Simulation summary

Calculations on hexagonal-diamond Ge [P63/mmc] (+3.6% biaxial strain in the (0001) plane, other dimensions held) with rev-vdW-DF2 yield a min. optical phonon freq. at Γ (imag. as negative) of 48.31 cm^-1. Calculations on tetragonal PbSi2N4 [I-42d] with SevenNet-0 (machine-learned potential) yield a min. optical phonon freq. at Γ (imag. as negative) of 93.82 cm^-1. Calculations on tetragonal Pb2CoZnO4 [P4/mmm] with MACE-MPA-0 (machine-learned potential) yield a min. optical phonon freq. at Γ (imag. as negative) of -92.48 cm^-1. Calculations on hexagonal WMoSe4 [P-6m2] (-1.2% (0001) biaxial strain) with PBE+D3(BJ) yield a min. optical phonon freq. at Γ (imag. as negative) of 29.47 cm^-1. When GaAl2N3 (alloy, P63mc) is measured, the refractive index is 2.211 (film, along c, prism coupling at 632.8 nm). With GGA-PBEsol, we obtain for orthorhombic GaAl2N3 [Immm] (uniaxial [100] strain of +0.8%) a min. optical phonon freq. at Γ (imag. as negative) of 185.7 cm^-1, a mean clamped-ion dielectric constant of 5.966 and a n∞ (orientational average) of 2.442. With PET-OMat-S (machine-learned potential), we obtain for monoclinic Al2PAs [Cm] a min. optical phonon freq. at Γ (imag. as negative) of 68.33 cm^-1. Calculations on monoclinic HfFe5Sn2Ge2 [Cm] with MACE-MPA-0 (machine-learned potential) yield a min. optical phonon freq. at Γ (imag. as negative) of 62.69 cm^-1. With PET-OMat-S (machine-learned potential), we obtain for hexagonal Ti6GaSn [P-6m2] a min. optical phonon freq. at Γ (imag. as negative) of 93.84 cm^-1. Calculations on orthorhombic Ge3SiO8 [Cmmm] (+0.5% (100) biaxial strain) with GGA-PBE yield a min. optical phonon freq. at Γ (imag. as negative) of 171.4 cm^-1, a mean clamped-ion dielectric constant of 4.277 and a n∞ (orientational average) of 2.068. With GGA-PBE, we obtain for trigonal B2AsSb [P3m1] (-2.4% (0001) biaxial strain) a min. optical phonon freq. at Γ (imag. as negative) of 108.5 cm^-1. Calculations on trigonal K3Cl2Br [P-3m1] with CHGNet 0.3.0 (machine-learned potential) yield a min. optical phonon freq. at Γ (imag. as negative) of 46.96 cm^-1. Calculations on trigonal SrAl2Si2 [P-3m1] (uniaxial [0001] strain of +1%) with GGA-PBEsol yield a min. optical phonon freq. at Γ (imag. as negative) of 107.0 cm^-1. Calculations on cubic Na3Au [Fm-3m] with r2SCAN meta-GGA yield a min. optical phonon freq. at Γ (imag. as negative) of 68.79 cm^-1. Calculations on yuanjiangite (AuSn) (sheared by +1.5% between the [0001] and [11-20] axes) with GGA-PBE (remark: doubtful: the differences between the cells may be largely numerical noise or rounding) yield a min. optical phonon freq. at Γ (imag. as negative) of 52.99 cm^-1. Calculations on 2H-SiC [P63mc] (uniaxial [0001] strain of -0.5%) with r2SCAN meta-GGA yield a min. optical phonon freq. at Γ (imag. as negative) of 271.2 cm^-1. Calculations on In2PSb [P3m1] with PBE+D3(BJ) yield a min. optical phonon freq. at Γ (imag. as negative) of 32.53 cm^-1. Calculations on hexagonal CdSc2SnO6 [P-6m2] with DFT-LDA yield a min. optical phonon freq. at Γ (imag. as negative) of -221.3 cm^-1. With GGA-PBE, we obtain for rhombohedral CdZnO2 [R3m] (uniaxial [0001] strain of +3%) a min. optical phonon freq. at Γ (imag. as negative) of 66.13 cm^-1. Calculations on orthorhombic MgHgSeTe [Pmm2] with GGA-PBE yield a min. optical phonon freq. at Γ (imag. as negative) of 26.59 cm^-1. Experimentally, Cs2LiYCl6 (Fm-3m) has a refractive index of 1.81 (at 305 nm). Calculations on elpasolite Cs2LiYCl6 [Fm-3m] with GGA-PBEsol yield a min. optical phonon freq. at Γ (imag. as negative) of 42.44 cm^-1, a mean clamped-ion dielectric constant of 3.073, a n∞ (orientational average) of 1.753 and a signed birefringence (nε − nω) of 0.000. With GGA-PBE, we obtain for orthorhombic Sr2TiSnO6 [Pmm2] a min. optical phonon freq. at Γ (imag. as negative) of -153.5 cm^-1, a mean clamped-ion dielectric constant of 4.843 and a n∞ (orientational average) of 2.201. Calculations on hcp Ni [P63/mmc] (ε = +1.6% along [1-100], all other strain components zero) with GGA-PBEsol yield a min. optical phonon freq. at Γ (imag. as negative) of 140.2 cm^-1. Calculations on TaNbSe8 [P422] with PET-MAD-S 1.6 (machine-learned potential) yield a min. optical phonon freq. at Γ (imag. as negative) of 75.02 cm^-1. With SevenNet-0 (machine-learned potential), we obtain for monoclinic SnWO5 [Pm] a min. optical phonon freq. at Γ (imag. as negative) of 16.80 cm^-1.